trigonal MnVPAs (space group P3m1, No. 156) was studied in MACE-MPA-0 (machine-learned potential) (remark: without LO-TO splitting), where its highest optical phonon frequency at Γ equals 324 cm-1.
Within DFT-r2SCAN, a 2D slab of PdS$_{2}$ (palladium disulfide) is found to have a calculated minimum direct band gap of 1.863 eV.
triclinic Sn$_{2}$SiGeSe$_{8}$ (space group P-1, No. 2) (at p = 2 GPa) was studied in revPBE, where its N(E) within ~0.4 eV of E$_{F}$ equals 0.257 states/eV per atom.
Within PET-MAD-S 1.6 (machine-learned potential), LaSe (space group Fm-3m) (on the lattice of LaS) (remark: without LO-TO splitting) is found to have a highest optical phonon frequency at Γ of 195 cm-1.
cubic aluminum phosphide (+1.6% (110) biaxial strain) was studied in MACE-MPA-0 (machine-learned potential), where its atomic volume equals 21.1 Å³ per atom.
Measurements on Si3N4 (P63/m) find a volume of 10.39 Å³/atom (150 K, diffraction). Within non-SCC DFTB (tight binding), β-Si3N4 (space group P63/m) is found to have an atomic volume of 10.5 Å³ per atom.
Within GW (G0W0@PBE), trigonal GaAlN$_{2}$ (space group P3m1, No. 156) is found to have a calculated minimum direct band gap of 4.134 eV.
Within rev-vdW-DF2, hexagonal RuIr (space group P-6m2, No. 187) (-3% (0001) biaxial strain) is found to have a N(E) within ~0.2 eV of E$_{F}$ of 0.918 states/eV per atom, an average Fermi velocity of 5.786 10⁵ m/s, an E(ε) − E(0) of 64.96 meV/atom and a mean biaxial stress (tension positive) of -26.59 GPa.
Within DFT-PBE, monoclinic HfTi$_{3}$O$_{8}$ (space group C2/m, No. 12) (under biaxial strain of +3% in the (100) plane, other dimensions fixed) is found to have a calculated minimum direct band gap of 1.866 eV.
triclinic CsSb$_{2}$Se$_{4}$ (space group P-1, No. 2) was studied in DFT-PBEsol, where its reciprocal of the direction-averaged inverse hole effective mass equals 0.571 m0.
Within GW (G0W0@PBE), orthorhombic SnSiO$_{4}$ (space group Cmmm, No. 65) (-0.75% (001) biaxial strain) is found to have a calculated band gap of 4.29 eV.
MgZnO2 (space group P3m1) (+1.5% uniaxial strain along [11-20]) was studied in DFT-PBEsol, where its E(ε) − E(0) equals 0.941 meV/atom and its uniaxial stress σ (positive in tension) equals 1.771 GPa.